With DFT (PBEsol), we obtain for a neutral Ta antisite on the Hf site in C2 Hf1 Ta1 (R-3m) (28-atom cell, from the pure elements) an E_form of 0.80 eV.
Calculations on a (11-20) slab of Cu1 S2 Zn1 (P3m1) (7.3 Å film) with PBE+D4 (remark: doubtful: it includes the strain energy of another functional's geometry) yield a surface energy σ of 0.69 J/m².
Calculations on a (100) slab of R-Nb2O5 (12.9 Å film) with DFT (PBEsol) yield a mean distance to the closest neighbouring atom of 1.845 angstrom, a film thickness measured between the outermost atomic centers of 10.93 angstrom and a shortest interatomic distance d_min of 1.760 angstrom.
Calculations on a sheet of MoTe2 (P21/m) (1 layer) with PBE+rVV10L yield an electron work function of 4.49 eV. In experiments on MoTe2 (1T' (monoclinic), P21/m), the work function is 4.5 eV (film, UPS).
With DFT (LDA), we obtain for S2 Ti1 (P-3m1) a mean magnitude of the group velocity on the Fermi surface of 3.574 10⁵ m/s.
With DFT (PBEsol), we obtain for As5 B3 Ga3 N1 (P31m) a D_calc of 5.484 g/cm3, a mean distance to the closest neighbouring atom of 1.973 angstrom, an a-axis length of 6.118 angstrom, a cell length c of 5.887 angstrom, an average N nearest-neighbor distance of 1.534 angstrom and an average As nearest-neighbor distance of 2.116 angstrom.
Calculations on a 2D sheet of ordered In0.5Ga0.5Se (Cm) (1 layer) with PBE+D3 (remark: doubtful) yield a conduction band minimum below the vacuum level of 4.19 eV.
With DFT (PBEsol), we obtain for Bi1 Nb1 O4 (I4_1/amd) an elastic Debye temperature θD of 306.9 K.